Compound	Case	Method	Computed largest Eg near the Fermi energy [eV]	Computed electronic gap between occupied and empty levels [eV]	net spin magnetisation per cell [Bohr magnetons]	Highest spin moment of any atom [Bohr magnetons]	measured
c-BAs	Fe atom occupying a B lattice site (Fe_B), 1 in 27	DFT-HSE06	0.524	0.000	1	1.790	undoped BAs (cubic (zinc blende), F-43m): band gap = 1.82 eV (single crystal, 300 K, UV-visible absorption)